Within SevenNet-l3i5 (machine-learned potential), YNi2Rh3 [Cmmm] is found to have an enthalpy of formation of -0.33 eV atom⁻¹.

Within DFT-PBEsol, Cl6 Pb1 Rb2 Sn1 [P4/m] is found to have an electron effective mass of 0.25 m₀.

Neutral V_Al (site 1 of 3) in Al3 Ga2 In1 N6 [Cm] (36-atom cell, from the pure elements) was studied in MACE-MPA-0 (machine-learned potential), where its E_f equals 8.52 eV.

Within DFT-PBEsol, neutral V_O (site 1 of 2) in Ba1 O3 Zr1 [I4/mcm] (30-atom cell, from the pure elements) (remark: doubtful: it includes the strain energy of another functional's geometry) is found to have an E_f of 6.67 eV.

The (110) surface of zinc-blende GaN [F-43m] (7.9 Å film) was studied in DFT-PBE, where its IP equals 5.76 eV. When GaN (P63mc) is measured, the ionisation energy is 7.5 eV (p-type; sum of electron affinity and band gap).

SeO2 [Pmc21] was studied in PBE+D3(BJ), where its a-axis length equals 5.154 Å, its lattice constant b equals 4.552 Å and its c lattice constant equals 7.542 Å.

Within DFT (LDA), HfCl4 [P2/c] is found to have a V/N of 24.1 Å3/atom. Experimentally, it has a volume of 27.35 Å³/atom (diffraction).

Within revPBE, monoclinic LaTaO4 (001) (7.6 Å film) is found to have an E_vac − E_CBM of 1.43 eV.

A neutral B vacancy (next to 6 B) in rhombohedral B4C [R-3m] (30-atom cell, C-rich) was studied in MACE-MPA-0 (machine-learned potential), where its E_f equals 3.08 eV.

C1 N2 Nb2 V1 (110) [I4/mmm] (8.6 Å film) was studied in PET-OMat-S (machine-learned potential), where its surface energy equals 1.06 J m⁻².

hexagonal MoSi2 (0001) (4.4 Å film) was studied in revPBE, where its vacuum work function equals 4.06 eV. In the lab, MoSi2 (I4/mmm) shows a work function of 4.73 eV.

As2 Be1 Ge1 (11-20) [R3m] (3.8 Å film) was studied in DFT-PBEsol, where its IP equals 5.35 eV.

Neutral V_Nb in Nb1 Si4 Ti1 [Amm2] (30-atom cell, from the pure elements) was studied in PET-OMAD-S (machine-learned potential), where its E_f equals 2.33 eV.

Neutral H_i in Cr3 Ge1 Na3 O8 [P2/m] (30-atom cell) was studied in DFT-PBEsol, where its largest displacement magnitude among host-lattice atoms equals 0.520 Å.

Within DFT-PBEsol, Mo1 N1 [P6_3/mmc] is found to have an enthalpy of formation of -0.59 eV atom⁻¹. Experiment gives Mo1 N1 (phase not stated) a formation enthalpy of -70 kJ/mol.

Zn substituting for Al in FeAl [Pm-3m] (1 in 16) was studied in DFT-PBE, where its a-axis length equals 2.886 Å, its doped-site bond distance d_avg, averaged over the 8 nearest neighbours equals 2.464 Å and its relative change in volume per atom equals 0.353 %.

Within DFT-PBEsol, ScGaO3 [R-3] is found to have an enthalpy of formation of -2.71 eV atom⁻¹.

Within rev-vdW-DF2, I substituting for Se (site 2 of 2) in As4SeS [P3m1] (1 in 6) is found to have an a-axis length of 3.719 Å, a c lattice constant of 22.12 Å, a doped-site bond distance d_avg, averaged over the 3 nearest neighbours of 3.056 Å and a relative change in volume per atom of 3.112 %.

Within DFT-PBEsol, a sheet of Sc6Se3Te2S4 is found to have an enthalpy of formation of -1.61 eV atom⁻¹.

zinc-blende Sn0.5Ge0.5 (110) (4.4 Å film, hydrogen-capped) was studied in PW91, where its IP equals 5.00 eV.

ordered Cd0.5Hg0.5Te (110) [Pmc2_1] (8.0 Å film) was studied in DFT-r2SCAN, where its E_vac − E_CBM equals 4.00 eV.

C substituting for N (site 1 of 3) in YAl4N5 [R-3m] (20% C) was studied in DFT-PBE (remark: doubtful), where its net spin magnetisation per cell equals 0.210 μ_B and its highest spin magnetic moment among all atomic sites equals 0.183 μ_B.

A sheet of CuI [P3m1] (2 layers) was studied in DFT (LDA), where its hole eff. mass (directional harmonic avg.) equals 0.543 m₀.

Within DFT-HSE06, neutral V_N (site 2 of 5) in ordered In0.4Ga0.6N [Cm] (30-atom cell) is found to have a calculated widest DOS gap near the Fermi level EF of 1.377 eV, a calculated electronic gap between occupied and empty levels of 0.000 eV and a highest spin magnetic moment among all atomic sites of 0.078 μ_B. When In0.4Ga0.6N (alloy, P63mc) is measured, the band gap is 2.05 eV (film, optical transmission).

Within optB88-vdW, an atomically thin sheet of H2 Li1 N1 O3 [P2_1/c] (2 layers) is found to have an IP of 5.91 eV.

C1 N2 Nb3 (010) [Immm] (6.6 Å film) was studied in PET-OMat-S (machine-learned potential), where its surface energy equals 1.06 J m⁻².

A film, in (101) orientation, of Cu1 O1 (about 8 Å thick) was studied in AM05, where its vacuum work function equals 5.55 eV.

The (110) surface of zinc-blende AlP [F-43m] (9.7 Å film) was studied in DFT-r2SCAN, where its IP equals 6.00 eV.

ordered Mg0.2Zn0.8O (110) [I4/mmm] (6.4 Å film) was studied in B3LYP, where its E_vac − E_CBM equals 2.91 eV. In the lab, Mg0.2Zn0.8O (P63mc) shows an electron affinity of 3.7 eV (film, UPS and UV-vis Tauc gap).

Si4 Ta1 Ti1 [Amm2] was studied in PET-MAD-S 1.6 (machine-learned potential), where its V/N equals 14.3 Å3/atom.

CoPtSi2 [Pmc21] was studied in MS2, where its near-Fermi-level density of states (DOS, window half-width ≈ 0.4 eV) equals 0.196 states/eV per atom.

Within rSCAN, Bi1 Ca4 O1 Sb1 [Cmcm] is found to have an electron effective mass of 0.23 m₀.